Task: estimate the PBEsol result for Ni4PdFe [P-3m1] (superlattice with 2/2 periodicity).
Answer: mass density 9.676 g/cc, average distance from each atom to its closest neighbor 2.464 Å, cell parameter a 2.537 Å, c lattice constant 24.45 Å, average distance d_avg from Pd to the 12 nearest atoms 2.576 Å and average distance d_avg from Fe to the 12 nearest atoms 2.499 Å

Task: estimate the MN15-L result for Al2RuCu [P4/mmm] (superlattice with 3/3 periodicity).
Answer: calculated band gap 0.00 eV

Task: estimate the PBEsol result for CuLaSi [P63/mmc].
Answer: mass density 6.160 g/cc, average distance from each atom to its closest neighbor 2.665 Å, cell parameter a 4.180 Å, c lattice constant 8.214 Å and average distance d_avg from La to the 12 nearest atoms 3.169 Å
In experiments on CuLaSi (P63/mmc), a = 4.265, c = 8.154 Å (diffraction).

Q: What does PBEsol give for orthorhombic Ga2Se3?
A: The calculated band gap is 0.51 eV.
In experiments on Ga2Se3 (phase not stated), the band gap is 1.9 eV.

Task: estimate the r²SCAN result for MgMnMo2O8 [P-1] (2 + 2 superlattice) (remark: not the ground state; doubtful).
Answer: calculated band gap 0.94 eV

Q: What does PBEsol give for K2LuLaF8 [P4/mmm] (superlattice with 2/2 periodicity)?
A: The E_f is -3.68 eV/atom.

Q: What does LAK give for AlTaSi [Pmn21] (superlattice with 2/2 periodicity)?
A: The DOS near E_F (about ±0.4 eV) is 0.289 states/eV per atom.

Q: What does HSE06 give for MoTiS2TeSe [P3m1] (superlattice with 2/2 periodicity)?
A: The calculated band gap is 0.00 eV.